Calculated properties

Q: What does BEEF-vdW give for tetragonal SrMgPtGe2 (I-4m2)?
A: The density of states within about 0.2 eV of the Fermi level is 0.356 states/eV per atom, the shear modulus (Hill average) is 38.41 GPa, the Young's modulus (Hill average) is 96.09 GPa, the elastic constant C11 is 112.1 GPa, the elastic constant C12 is 28.57 GPa and the elastic constant C13 is 44.41 GPa.

Task: estimate the HISS result for tetragonal IrAuSn4 (P4/mmm).
Answer: volume 23 Å³ per atom

Task: estimate the DFT-PBEsol result for tetragonal BaLi2Te2 (I4/mmm) (remark: doubtful).
Answer: mean electronic relative permittivity 6.945, mean lattice thermal conductivity at 300 K 1.896 W/(m K), lattice thermal conductivity across the c axis at 300 K 2.107 W/(m K), lattice thermal conductivity along the c axis at 300 K 1.475 W/(m K), mean lattice thermal conductivity at 300 K with a single isotope of each element 2.003 W/(m K) and long-wavelength refractive index (mean over directions) 2.635

Q: What does PET-MAD-S 1.6 (machine-learned potential) give for orthorhombic SiO2 (Ibam)?
A: The volume is 13 Å³ per atom.
In the lab, SiO2 (P3221) shows a volume of 12.55 Å³/atom (diffraction).

Task: estimate the rev-vdW-DF2 result for CaAgInSi2 (I-4m2) (remark: doubtful).
Answer: density of states within about 0.2 eV of the Fermi level 0.437 states/eV per atom

Q: What does DFT-r2SCAN give for tetragonal InPO4 (I-4)?
A: The elastic constant C33 is 24.03 GPa, the elastic constant C44 is 6.32 GPa, the Poisson's ratio (Hill average) is 0.310, the longitudinal speed of sound in a polycrystal is 2.855 km/s, the transverse speed of sound in a polycrystal is 1.499 km/s and the elastic Debye temperature is 192.9 K.

Task: estimate the r2SCAN+SOC result for tetragonal BaMgZrSe4 (P4/nbm) (remark: doubtful: it includes the strain energy of another functional's geometry).
Answer: formation energy -1.7 eV per atom

Task: estimate the DFT-HSE06 result for cubic MgScCu4 (F-43m).
Answer: volume 15 Å³ per atom

Q: What does DFT-PBEsol give for Sc2BiO2 (I4/mmm)?
A: The volume is 17 Å³ per atom.

Q: What does DFT-r2SCAN give for Zn2SnSiAs2P2 (P1)?
A: The formation energy is -0.3 eV per atom.

Q: What does r2SCAN+D3(BJ)-ATM+SOC give for rhombohedral Al7P4Sb3 (R3m) (remark: doubtful: it includes the strain energy of another functional's geometry)?
A: The formation energy is -0.4 eV per atom.

Q: What does r2SCAN+D3(BJ) give for rhombohedral Ba2SrV2O8 (R-3m)?
A: The mean electron effective mass is 2.03 electron masses.